Computed values

According to DFT-r2SCAN, BaIn$_2$Bi$_2$ (P6$_3$/mmc, hexagonal) has a net spin moment of 0.00 μB/atom. According to DFT-PBE, RbNd$_2$CuS$_4$ (Cmcm, orthorhombic) has a mean atomic volume of 25.6 Å^3/atom. When RbNd2CuS4 (Cmcm) is measured, the volume is 24.82 Å³/atom (diffraction).